DFT results

| compound | space group | system | theory | result | lab value |
|---|---|---|---|---|---|
| 4Hb-TaS$_{2}$ | - | - | r²SCAN+D3(BJ) | unit-cell parameter a 3.341 Å; unit-cell parameter c 23.77 Å; density 7.086 g/cm^3; average nearest-neighbor distance 2.464 Å; minimum first-shell distance around S 2.459 Å; first-shell S bond distance (max.) 2.469 Å | a = 3.332, c = 23.62 Å (4Hb); TaS2 (hexagonal, P63/mmc): density = 6.86 g/cm³ |
| Al$_{2}$B$_{3}$P$_{4}$Sb | R3m | - | r²SCAN | unit-cell parameter a 3.574 Å; unit-cell parameter c 44.63 Å; density 3.351 g/cm^3; average nearest-neighbor distance 2.117 Å | - |
| TaNi | P4/nmm | -0.75% biaxial strain in the (001) plane | r²SCAN | unit-cell parameter a 3.116 Å; unit-cell parameter c 5.829 Å; density 14.06 g/cm^3; average nearest-neighbor distance 2.564 Å; minimum first-shell distance around Ni 2.564 Å; first-shell Ni bond distance (max.) 2.648 Å | - |
| GeSi$_{3}$ | P-4m2 | -0.75% biaxial strain in the (001) plane | r²SCAN | unit-cell parameter a 3.855 Å; unit-cell parameter c 5.515 Å; density 3.179 g/cm^3; average nearest-neighbor distance 2.362 Å; minimum first-shell distance around Si 2.354 Å; first-shell Si bond distance (max.) 2.386 Å | - |
| B$_{3}$P$_{2}$Sb | Imm2 | at 2 GPa | r²SCAN | unit-cell parameter a 3.345 Å; cell parameter along the b axis 10.05 Å; unit-cell parameter c 4.760 Å; density 4.486 g/cm^3; average nearest-neighbor distance 1.991 Å; minimum first-shell distance around B 1.945 Å | - |
| SrAl2Te4 | P4/nbm | -3% biaxial strain in the (110) plane | r²SCAN | unit-cell parameter a 8.341 Å; unit-cell parameter c 6.536 Å; density 4.768 g/cm^3; average nearest-neighbor distance 2.734 Å; minimum first-shell distance around Sr 3.448 Å; first-shell Sr bond distance (max.) 3.534 Å | - |
| InBi | P4/nmm | - | r²SCAN+D3(BJ) | unit-cell parameter a 4.843 Å; unit-cell parameter c 5.211 Å; density 8.796 g/cm^3; average nearest-neighbor distance 3.077 Å | a = 5, c = 4.77 Å (PH4I type (B10)) |
| GeSi$_{5}$C$_{2}$ | R3m | - | r²SCAN | unit-cell parameter a 3.446 Å; unit-cell parameter c 35.22 Å; density 3.260 g/cm^3; average nearest-neighbor distance 2.071 Å | - |
| Ba$_{2}$GeSe$_{4}$ | Ama2 | - | r²SCAN | unit-cell parameter a 10.71 Å; cell parameter along the b axis 11.07 Å; unit-cell parameter c 7.770 Å; density 4.780 g/cm^3; average nearest-neighbor distance 2.594 Å; minimum first-shell distance around Ba 3.134 Å | - |
| Ca2RhNiZn | Imm2 | at 9 GPa | r²SCAN | unit-cell parameter a 4.011 Å; cell parameter along the b axis 8.288 Å; unit-cell parameter c 5.292 Å; density 5.798 g/cm^3; average nearest-neighbor distance 2.578 Å; minimum first-shell distance around Ca 2.806 Å | - |
| CsCl-type RuZr | - | - | r²SCAN | unit-cell parameter a 3.259 Å; density 9.223 g/cm^3; average nearest-neighbor distance 2.823 Å; average distance d$_{avg}$ from Zr to the 8 nearest atoms 2.823 Å | a = 3.253 Å (diffraction) |
| In$_{2}$AlPAs$_{2}$ | Cm | - | r²SCAN | unit-cell parameter a 13.78 Å; cell parameter along the b axis 4.165 Å; unit-cell parameter c 5.897 Å; density 4.742 g/cm^3; average nearest-neighbor distance 2.465 Å; average distance d$_{avg}$ from In to the 4 nearest atoms 2.606 Å | - |
| Ag$_{3}$Al | Imm2 | - | PBEsol | unit-cell parameter a 2.951 Å; cell parameter along the b axis 9.208 Å; unit-cell parameter c 4.781 Å; density 8.962 g/cm^3; average nearest-neighbor distance 2.734 Å | Ag3Al (Mn type (cP20), P4332): density = 8.7 g/cm³ |
| Sn$_{2}$Ge$_{3}$SiN$_{8}$ | R3m | - | r²SCAN | unit-cell parameter a 5.946 Å; unit-cell parameter c 14.74 Å; density 6.575 g/cm^3; average nearest-neighbor distance 1.934 Å; minimum first-shell distance around Sn 2.009 Å; first-shell Sn bond distance (max.) 2.140 Å | - |
| InGaAl3N5 | R3m | - | r²SCAN | unit-cell parameter a 3.189 Å; unit-cell parameter c 39.47 Å; density 4.807 g/cm^3; average nearest-neighbor distance 1.913 Å; minimum first-shell distance around Ga 1.956 Å; first-shell Ga bond distance (max.) 1.961 Å | - |
| AlBP$_{2}$ | P3m1 | at 5 GPa | r²SCAN | unit-cell parameter a 3.452 Å; unit-cell parameter c 5.928 Å; density 2.707 g/cm^3; average nearest-neighbor distance 2.062 Å; minimum first-shell distance around Al 2.236 Å; first-shell Al bond distance (max.) 2.340 Å | - |